First-principles data

Compound & Space group & System & Method & Remark & Result & measured \\
\hline
Gd3 O1 Sc1 & Pm3̄m, #221 & P = 3 GPa & AM05+U & not the ground state & volume 22.1 Å³/atom & - \\
Te1 Zn1 & P6₄22, #181 & uniaxially strained by -0.8% along [11̄00] & HSE06 & - & calculated smallest direct gap 1.400 eV & unstrained Te1 Zn1 (F-43m): band gap 2.39 eV (2 K) \\
CuBSSe & I212121 & - & PBEsol & doubtful: two programs disagree under PBEsol & mean electron effective mass 0.39 m_e & - \\
Nb2 Si4 Ti1 W1 & Pmm2, #25 & - & rVV10 & doubtful: it includes the strain energy of another functional's geometry & formation energy -0.19 eV/atom & - \\
Li2LaBiSe4 & P2/m & - & r2SCAN & - & mean electron effective mass 0.36 m_e & - \\
Nb2 Pd1 & I4/mcm, #140 & under biaxial strain of -2.4% in the (001) plane & HSE06 & - & volume 16.7 Å³/atom & - \\
B2 Co2 In1 & Cmmm, #65 & - & r2SCAN & - & density 8.314 g/cm³; mean distance to the nearest neighbour 2.024 Å; lattice constant a 3.001 Å; lattice constant b 11.80 Å; lattice constant c 2.867 Å; mean distance from the Co site to its 6 nearest neighbours 2.126 Å & - \\
ordered Si₀.₅Ge₀.₂₅Sn₀.₂₅ & R3̄m, #166 & - & HSE06 & without LO-TO splitting & highest zone-center phonon frequency 474 cm-1 & - \\
Ba1 Mn2 Sb2 & I4/mmm, #139 & uniaxially strained by +3% along [100] & PBEsol & not the ground state & density of states within about 0.2 eV of the Fermi level 0.877 states/eV per atom; spin polarisation near the Fermi level -44.38 %; largest spin moment on one atom 3.489 μB; energy relative to the unstrained cell 3.834 meV/atom; uniaxial stress, positive in tension 1.732 GPa & unstrained Ba1 Mn2 Sb2 (tetragonal ThCr2Si2-type, I4/mmm): ordered moment 3.83 μB (single crystal, for Mn, 6 K, single-crystal neutron diffraction) \\
As2 Ba1 Rh1 & R3̄m, #166 & - & N12 & - & volume 21.8 Å³/atom & - \\
Ag1 Sr4 & Pm3̄m, #221 & - & LDA & without LO-TO splitting & highest zone-center phonon frequency 155 cm-1 & - \\
Ir2 Zn3 & R3̄m, #166 & - & PBEsol & - & density of states within about 0.2 eV of the Fermi level 0.884 states/eV per atom; elastic constant C11 315.3 GPa; elastic constant C12 146.6 GPa; elastic constant C13 134.6 GPa; elastic constant C33 274.9 GPa; elastic constant C44 24.99 GPa & - \\
skutterudite IrSb₃ & - & under biaxial strain of -2.4% in the (111) plane & PBEsol & - & volume 24.2 Å³/atom & unstrained IrSb3 (Im-3): volume 24.73 Å³/atom (diffraction) \\
Al6 As5 P1 & P3m1, #156 & cell parameters taken from Ga₆PAs₅ & LDA & - & calculated smallest direct gap 1.802 eV & - \\
Cu1 In4 Ni1 & P4/mmm, #123 & P = 6 GPa & r2SCAN & - & density of states within about 0.2 eV of the Fermi level 0.317 states/eV per atom & - \\
Bi1 Br6 K1 Na2 & R3, #146 & - & HSE06 & - & lattice constant a 7.624 Å; lattice constant c 20.68 Å; density 3.701 g/cm³; mean distance to the nearest neighbour 2.930 Å; shortest distance from Bi to its first shell of neighbours 2.845 Å; longest distance from Bi to its first shell of neighbours 2.915 Å & - \\
Se1 Sn2 & P6₃/mmc, #194 & - & optB88-vdW & doubtful & density of states within about 0.2 eV of the Fermi level 0.468 states/eV per atom & - \\
Pt2 S6 Se1 Te1 V2 & Cm, #8 & - & HSE06+D3(BJ) & - & calculated band gap 0.00 eV & - \\
Cd1 Mg1 S1 Se2 Sn1 & Cm, #8 & - & PBEsol & - & volume 22.2 Å³/atom & - \\
Ge1 Pd1 S4 & P2/m, #10 & - & HSE06 & - & calculated smallest direct gap 1.505 eV & - \\
CuAu-I-type MnPd & - & uniaxially strained by -0.75% along [110] & SCAN & - & density of states within about 0.4 eV of the Fermi level 0.411 states/eV per atom; largest spin moment on one atom 4.177 μB & unstrained MnPd (CuAuI type, P4/mmm): ordered moment 4.4 μB (for Mn, 298 K, neutron diffraction) \\
Ca1 P1 & P6̄m2, #187 & - & PBEsol & - & lattice constant a 4.428 Å; lattice constant c 5.494 Å; density 2.530 g/cm³; mean distance to the nearest neighbour 2.632 Å & - \\
Te & Pm3̄m, #221 & P = 1.5 GPa & r2SCAN & - & volume 31.7 Å³/atom & Te (P3121) at ambient pressure: volume 33.94 Å³/atom (diffraction) \\
Ti3V3C5N & P4/mmm & - & r²SCAN+D3(BJ) & - & volume 9.3 Å³/atom & - \\
LiO & P42/mmc & - & RPA@r²SCAN & doubtful: it includes the strain energy of another functional's geometry & formation energy -1.16 eV/atom & Li2O2 (P63/mmc): formation enthalpy -151.9 kcal/mol (298 K) \\
Be2 K1 Li1 Sb2 & P3̄m1, #164 & - & HSE12s & - & calculated smallest direct gap 1.754 eV & - \\
Se2 Si1 & C222₁, #20 & - & B1WC & - & calculated band gap 2.92 eV & Se2 Si1 (phase not stated): band gap 2.4 eV \\
zinc-blende InSb & F-43m & +4.5% biaxial strain in the (111) plane & TPSS & - & energy relative to the unstrained cell 31.44 meV/atom; mean in-plane stress, positive in tension 3.088 GPa & - \\
BaCuAgO2 & C2/c & - & B3PW91 & - & calculated band gap 3.50 eV & - \\
F6 P1 Tl1 & R3̄m, #166 & under biaxial strain of +0.8% in the (0001) plane & r2SCAN & - & lattice constant c 7.377 Å; density 4.866 g/cm³; mean distance to the nearest neighbour 1.794 Å; strain normal to the (0001) plane -0.375 % & unstrained F6 P1 Tl1 (cubic, Fm-3m): density 4.6 g/cm³ \\
Al1 Ga5 Ni2 Ru4 & I4mm, #107 & - & PBEsol & - & bulk modulus 206 GPa & - \\
S3 Se1 Te1 Zn5 & R3m, #160 & - & r2SCAN & doubtful & lattice thermal conductivity along the c axis at 300 K 6.638 W/(m K) & - \\